{"compound": "fcc Ir", "system": "+2.4% uniaxial strain along [001]", "method": "GGA-PBEsol", "basal-plane ρ_e-ph at room temperature [micro-ohm cm]": 4.776, "phonon-limited resistivity along the c axis at room temperature [micro-ohm cm]": 4.569, "λ_e-ph": 0.420, "electron mean free path at room temperature [nm]": 8.452, "experiment": "unstrained Ir (Fm-3m): resistivity = 4.7 μΩ cm (polycrystal, 273 K, handbook value), electron–phonon coupling constant = 0.34 (by McMillan's formula); unstrained Ir (fcc, Fm-3m): resistivity = 5.1 μΩ cm (293 K)"}
{"compound": "face-centered cubic Pd", "system": "+2.4% uniaxial strain along [001]", "method": "r²SCAN", "basal-plane ρ_e-ph at room temperature [micro-ohm cm]": 10.10, "phonon-limited resistivity along the c axis at room temperature [micro-ohm cm]": 9.809, "λ_e-ph": 0.416, "electron mean free path at room temperature [nm]": 7.334, "experiment": "unstrained Pd (fcc, Fm-3m): resistivity = 10.8 μΩ cm (273 K)"}
{"compound": "hexagonal TaP", "space_group": "P6₃/mmc", "method": "GGA-PBEsol", "basal-plane ρ_e-ph at room temperature [micro-ohm cm]": 29.25, "phonon-limited resistivity along the c axis at room temperature [micro-ohm cm]": 26.03, "electron mean free path at room temperature [nm]": 8.500, "experiment": "TaP (I41md): resistivity = 77.98 μΩ cm (single crystal, in the basal plane, 300 K, dc transport in a PPMS)"}
{"compound": "tetragonal AgAl₃", "space_group": "I4/mmm", "method": "r²SCAN", "basal-plane ρ_e-ph at room temperature [micro-ohm cm]": 5.756, "phonon-limited resistivity along the c axis at room temperature [micro-ohm cm]": 6.312, "λ_e-ph": 0.519, "electron mean free path at room temperature [nm]": 11.95}
{"compound": "γ-MoC", "space_group": "P-6m2", "system": "at 15 GPa", "method": "r²SCAN", "basal-plane ρ_e-ph at room temperature [micro-ohm cm]": 6.603, "phonon-limited resistivity along the c axis at room temperature [micro-ohm cm]": 8.343, "λ_e-ph": 0.173, "electron mean free path at room temperature [nm]": 25.95, "experiment": "MoC (hexagonal) at ambient pressure: resistivity = 50 μΩ cm; MoC (phase not stated) at ambient pressure: electron–phonon coupling constant = 0.67"}
{"compound": "trigonal Pt₂Al₃", "space_group": "P-3m1", "system": "+1% uniaxial strain along [0001], other dimensions held", "method": "GGA-PBEsol", "basal-plane ρ_e-ph at room temperature [micro-ohm cm]": 5.443, "phonon-limited resistivity along the c axis at room temperature [micro-ohm cm]": 9.774, "λ_e-ph": 0.172, "electron mean free path at room temperature [nm]": 28.78}
{"compound": "AlB2-type YB₂", "system": "at 6 GPa", "method": "GGA-PBEsol", "basal-plane ρ_e-ph at room temperature [micro-ohm cm]": 11.23, "phonon-limited resistivity along the c axis at room temperature [micro-ohm cm]": 14.15, "λ_e-ph": 0.375, "electron mean free path at room temperature [nm]": 10.64, "experiment": "YB2 (P6/mmm) at ambient pressure: resistivity = 39 μΩ cm (single crystal, in the basal plane, 293 K), resistivity = 39 μΩ cm (300 K)"}
{"compound": "WC-type VN", "space_group": "P-6m2", "method": "GGA-PBEsol", "remark": "doubtful", "basal-plane ρ_e-ph at room temperature [micro-ohm cm]": 18.69, "phonon-limited resistivity along the c axis at room temperature [micro-ohm cm]": 19.68, "λ_e-ph": 0.076, "electron mean free path at room temperature [nm]": 31.36, "experiment": "VN (Fm-3m): resistivity = 85 μΩ cm (295 K, handbook value), electron–phonon coupling constant = 0.54 (by McMillan's formula, Coulomb parameter 0.11); VN (cubic (A1), Fm-3m): resistivity = 86 μΩ cm"}
{"compound": "hexagonal ReB₂", "system": "at 4 GPa", "method": "GGA-PBEsol", "basal-plane ρ_e-ph at room temperature [micro-ohm cm]": 11.56, "phonon-limited resistivity along the c axis at room temperature [micro-ohm cm]": 2.696, "λ_e-ph": 0.216, "electron mean free path at room temperature [nm]": 18.84}
{"compound": "rhombohedral Al₂SbP", "space_group": "R-3m", "method": "r²SCAN", "basal-plane ρ_e-ph at room temperature [micro-ohm cm]": 19.40, "phonon-limited resistivity along the c axis at room temperature [micro-ohm cm]": 22.33, "λ_e-ph": 0.791, "electron mean free path at room temperature [nm]": 6.994}
{"compound": "rhombohedral VB₂", "space_group": "R-3m", "method": "GGA-PBEsol", "remark": "doubtful", "basal-plane ρ_e-ph at room temperature [micro-ohm cm]": 26.92, "phonon-limited resistivity along the c axis at room temperature [micro-ohm cm]": 21.02, "λ_e-ph": 0.091, "electron mean free path at room temperature [nm]": 26.11, "experiment": "VB2 (P6/mmm): resistivity = 13 μΩ cm, resistivity = 13 μΩ cm (295 K, handbook value)"}
{"compound": "hexagonal BaAlSi", "space_group": "P-6m2", "system": "on the lattice of BaAlGe", "method": "GGA-PBEsol", "remark": "doubtful", "basal-plane ρ_e-ph at room temperature [micro-ohm cm]": 56.27, "phonon-limited resistivity along the c axis at room temperature [micro-ohm cm]": 208.1, "λ_e-ph": 0.758}
{"compound": "ZrCu", "space_group": "P4/nmm", "method": "GGA-PBEsol", "basal-plane ρ_e-ph at room temperature [micro-ohm cm]": 15.70, "phonon-limited resistivity along the c axis at room temperature [micro-ohm cm]": 19.96, "λ_e-ph": 0.378, "electron mean free path at room temperature [nm]": 6.735, "experiment": "ZrCu (amorphous): resistivity = 178 μΩ cm (metallic glass)"}
{"compound": "trigonal Ta₂Si", "space_group": "P-3m1", "method": "r²SCAN", "basal-plane ρ_e-ph at room temperature [micro-ohm cm]": 19.99, "phonon-limited resistivity along the c axis at room temperature [micro-ohm cm]": 28.20, "λ_e-ph": 0.363, "electron mean free path at room temperature [nm]": 8.881, "experiment": "Ta2Si (C16, I4/mcm): resistivity = 124 μΩ cm; Ta2Si (I4/mcm): resistivity = 124 μΩ cm (293 K)"}
{"compound": "NaCl-type YS", "system": "-1.6% biaxial strain in the (001) plane", "method": "GGA-PBEsol", "basal-plane ρ_e-ph at room temperature [micro-ohm cm]": 15.89, "phonon-limited resistivity along the c axis at room temperature [micro-ohm cm]": 19.43, "λ_e-ph": 0.568, "electron mean free path at room temperature [nm]": 5.786}
{"compound": "hexagonal Hf₂CSn", "space_group": "P6₃/mmc", "system": "on the lattice of Nb2CSn", "method": "GGA-PBEsol", "basal-plane ρ_e-ph at room temperature [micro-ohm cm]": 9.814, "phonon-limited resistivity along the c axis at room temperature [micro-ohm cm]": 16.02, "λ_e-ph": 0.356, "electron mean free path at room temperature [nm]": 13.14}